Computed values

Mg₂Ir₅GeB₂ (space group #127) by a learned potential, on slabs that it relaxed and DFT didn't => mean surface energy of the equilibrium shape, from slabs that a learned potential relaxed and DFT didn't 2.33 J/m², share of the equilibrium shape on its main form of face, from slabs that a learned potential relaxed and DFT didn't 35 %, flatness of the equilibrium shape, from slabs that a learned potential relaxed and DFT didn't 1, elongation of the equilibrium shape, from slabs that a learned potential relaxed and DFT didn't 1.1, sphericity of the equilibrium shape, from slabs that a learned potential relaxed and DFT didn't 0.95
LiZr₄Se₅ (space group #160) by DFT-r2SCAN => density 6.35 g/cm³, energy above competing phases 9 meV/atom, cohesive energy 5.24 eV/atom, states at Fermi level 0.39 per eV per atom
tetrarooseveltite (bismuth arsenate) by r2SCAN+rVV10 => volume 13 Å³ per atom [measured: volume 12.58 Å³/atom (diffraction)]
ordered BaSe₀.₅S₀.₅ (space group #166) by DFT-r2SCAN => energy of formation -2.4 eV per atom
K2NiF4-type Eu₂TiO₄ by DFT-r2SCAN => density 7.43 g/cm³, energy above competing phases -8 meV/atom, cohesive energy 6.28 eV/atom, states at Fermi level 0.37 per eV per atom
LiLu2Ru (space group Fm-3m), (100) surface by r2SCAN+rVV10 => work function 3.1 eV
−2% strained Pt(111) at 100 Pa and 180 °C by our DFT code (PBE) (remark: counted from water less hydrogen) => energy of adsorbed O 1.36 eV
Ca₃La₈N₉H₂ (space group #160) by r2SCAN+rVV10 => net moment 0.0 μB per atom
Cu₂HfI₆ (space group #5) by r2SCAN+rVV10 => energy of formation -0.6 eV per atom
cesium tetrabromopalladate(II) (space group #123) by DD-r2SCANH with spin-orbit coupling => calculated band gap 4.4 eV
ScIrAs (space group #62) by DFT-PBE => density 10.34 g/cm³, energy above competing phases 6 meV/atom, cohesive energy 5.76 eV/atom, states at Fermi level 0.58 per eV per atom
cubic GaN:Mg containing 20% cubic AlN (dopant concentration 10^16.2 cm⁻³, growth temperature 950 °C, anion share 1, hydrogen pressure during growth 10^0 bar, annealing temperature 800 °C) by VASP (PBEsol with hybrid band edges) (remark: hydrogen from H2 or its compound with the anion, whichever gives it the lower chemical potential) => acceptor level 0.190 eV
NaMgSbO4 (space group P-1), element: Na, temperature: 600, vacancies: 2 by PET-MAD corrected by r2SCAN, by classical dynamics => log10 of Na's tracer diffusion coefficient (or its upper limit) at 600 K with 2% of its sites empty, in dynamics under a potential corrected by DFT -6.46 cm²/s, log ionic conductivity of Na (or its upper limit) at 600 K with 2% of its sites empty -1.86 log₁₀ of S/cm, activation energy of Na's diffusion with 2% of its sites empty, in dynamics under a potential corrected by DFT 0.31 eV
Ti₄CH₃ (space group #166) by r2SCAN+rVV10 => volume 9 Å³ per atom
lithium hexafluoroplumbate (space group #148) by r2SCAN+rVV10 => net moment 0.0 μB per atom
MoRe₂AlSi (space group #107) by DFT-r2SCAN => energy of formation -0.3 eV per atom
SnBiAsTe (space group F-43m) by r2SCAN+rVV10 => net moment 0.0 μB per atom
Pb₃Bi (space group #221), (221) surface plane by r2SCAN+rVV10 => surface energy 0.5 J/m²
W–4Re strained −1% glide, +0.5% normal by PBE in a virtual crystal (remark: counted from the easy core) => energy of the hard core 131 meV per b
iridium diboride (space group #12) by r2SCAN+rVV10 => density 12.75 g/cm³, cohesive energy 6.75 eV/atom, states at Fermi level 0.37 per eV per atom
silicon doped with gallium to 1×10¹⁵ cm⁻³ under a strain of +0.4% by VASP (r2SCAN) => binding energy 42.0 meV, freeze-out temperature 79.0 K
PbThI₆ (space group #163) by DFT-r2SCAN => volume 46 Å³ per atom
SrMgS2 (space group R-3m), (10-14) surface by DFT-r2SCAN => ionization potential 5.0 eV
NbC on nitride planes Al·Al·Al·Al·Al·Al·Al·Al·Al·Al·Al on GaN at −2.3% strain, In in channel plane 3 by DFT-PBEsol (remark: planes in order from the GaN) => sheet density 18.9 10¹²/cm², mean barrier height 2.12 eV, least buckling of a nitride plane 0.60 Å, depth of the electron gas 5.76 Å, subband splitting 1.17 eV